compound & symmetry & case & theory & remark & result & observed \\
\hline
Mo2Al & Cmcm & - & LDA & - & volume 14.8 Å³ per atom & - \\
MoW$_2$Si & Ama2 & - & PBEsol & - & resistivity at 300 K 13.6 μΩ cm & - \\
ordered Mg$_{0.25}$Hg$_{0.25}$Zn$_{0.5}$S & R3m & (0001) biaxial strain, ε = +1.2% & HSE06 & - & calculated band gap 1.94 eV & - \\
TaCsOBrCl$_3$ & P1 & - & r²SCAN & - & energy of formation -2.07 eV per atom & - \\
Pb5S3Se2 & R-3m & -1.5% uniaxial strain along [0001] & r²SCAN & without LO-TO splitting & top optical phonon 230 cm⁻¹ & - \\
Cu$_2$FeCa$_3$O$_6$ & C2/m & - & PET-OMat-S (machine-learned potential) & - & lowest optical phonon at the zone centre (negative if imaginary) 115.3 cm⁻¹ & - \\
Al$_3$V$_2$Nb & C2/m & - & PET-OMat-S (machine-learned potential) & - & volume 15.2 Å³ per atom & - \\
TeICl & P1 & - & LDA & - & lowest optical phonon at the zone centre (negative if imaginary) 23.67 cm⁻¹ & - \\
Rh$_2$SrGeP & I4mm & - & PET-OMAD-S (machine-learned potential) & - & shear modulus (Hill average) 48.52 GPa; Young's modulus (Hill average) 119.1 GPa; elastic constant C11 189.6 GPa; elastic constant C12 80.05 GPa; elastic constant C13 54.36 GPa; elastic constant C33 55.52 GPa & - \\
ordered Al$_{0.25}$In$_{0.75}$P$_{0.5}$Sb$_{0.5}$ & Cm & - & HSE06 & - & calculated band gap 0.83 eV & - \\
spinel In$_2$CdO$_4$ & Fd$\bar{3}$m & uniaxially strained by -1% along [001] & HSE06 & - & calculated band gap 2.55 eV & - \\
CuCNTe & R3m & - & r²SCAN & without LO-TO splitting & top optical phonon 2210 cm⁻¹ & - \\
Ga$_3$PtSr & I4mm & - & r²SCAN & - & density of states within about 0.2 eV of the Fermi level 0.383 states/eV per atom; Drude plasma energy (mean over directions) 5.634 eV; Drude plasma energy (in the basal plane) 5.968 eV; Drude plasma energy (along c) 4.899 eV; resistivity times mean free path, ρλ (mean over directions) 12.76 10⁻¹⁶ Ω m²; resistivity times mean free path, ρλ (in the basal plane) 11.18 10⁻¹⁶ Ω m² & - \\
CuRb$_3$I$_2$ & Immm & - & HSE03 & - & calculated band gap 2.50 eV & - \\
InAg$_2$Ni & I4/mmm & - & optB86b-vdW & - & calculated band gap 0.00 eV & - \\
CsLiMgO2 & C2/m & - & HSE06 & - & calculated band gap 5.07 eV & - \\
ordered Rb$_{0.5}$Na$_{0.5}$MgAs & P4mm & - & PET-OMat-S (machine-learned potential) & - & volume 27.7 Å³ per atom & - \\
wolframite-type WMgO$_4$ & - & under +1.12% shear between [100] and [010] & r²SCAN & without LO-TO splitting & top optical phonon 921 cm⁻¹ & unstrained WMgO4 (wolframite, P2/c): highest zone-centre phonon = 916.8 cm⁻¹ (single crystal, Raman scattering) \\
Ir$_5$Ru & Cmmm & (001) biaxial strain, ε = +1% & SevenNet-l3i5 (machine-learned potential) & without LO-TO splitting & top optical phonon 220 cm⁻¹ & - \\
Si3Ge2Sn & I-4m2 & +2.4% uniaxial strain along [001] & PBEsol on HSE06 bands+SOC & doubtful & electron mobility at 300 K (mean over directions) 668.9 cm²/(V s); electron mobility at 300 K (along the stress) 918.6 cm²/(V s); electron mobility at 300 K (across the stress, on average) 544.1 cm²/(V s); hole mobility at 300 K (mean over directions) 4537 cm²/(V s); hole mobility at 300 K (along the stress) 4345 cm²/(V s); hole mobility at 300 K (across the stress, on average) 4634 cm²/(V s) & - \\
Al$_2$Ca$_2$Se$_5$ & P$\bar{3}$m1 & (0001) biaxial strain, ε = +1% & HISS & - & calculated smallest direct gap 2.095 eV & - \\
AlCo$_3$Mn$_2$ & Cmmm & - & MACE-MPA-0 (machine-learned potential) & - & lowest optical phonon at the zone centre (negative if imaginary) 127.5 cm⁻¹ & - \\
WSTe & P$\bar{6}$m2 & - & vdW-DF3-opt2 & - & volume 21.4 Å³ per atom & - \\
SnHg$_4$Se$_3$Te$_2$ & R3m & - & PBEsol & doubtful & density of states within about 0.2 eV of the Fermi level 0.313 states/eV per atom & - \\
YLaLi$_2$Se$_4$ & P2/m & - & LDA (VWN) & - & hole mass (harmonic mean over directions) 0.802 m_e & - \\
AgCsPo & P4/nmm & - & PET-MAD-S 1.6 (machine-learned potential) & - & shear modulus (Hill average) 8.29 GPa; Young's modulus (Hill average) 21.73 GPa; elastic constant C11 34.53 GPa; elastic constant C12 8.37 GPa; elastic constant C13 14.28 GPa; elastic constant C33 29.49 GPa & - \\
Cu$_2$GeSe$_3$ & Cc & - & MACE-MPA-0 (machine-learned potential) & - & volume 22.2 Å³ per atom & volume = 21.48 Å³/atom (293 K, diffraction) \\
Na$_6$H$_4$IBr & C2/m & - & PET-OMat-S (machine-learned potential) & - & bulk modulus 17 GPa & - \\
YLaRbKTe$_4$ & P2/m & - & vdW-DF-cx & - & hole mass (harmonic mean over directions) 0.398 m_e; energy of mixing from Rb2LaYTe4 and K2LaYTe4 in the P2/m structure 7.115 meV/atom & - \\
NbIrP & P-62m & - & PBEsol & - & energy of formation -0.84 eV per atom & - \\
SnSbSe & Pmn21 & - & LAK & - & density of states within about 0.2 eV of the Fermi level 0.383 states/eV per atom & - \\
Ga$_2$HgS$_2$Se$_2$ & C2 & P = 2 GPa & PBEsol & - & lowest optical phonon at the zone centre (negative if imaginary) 49.12 cm⁻¹ & - \\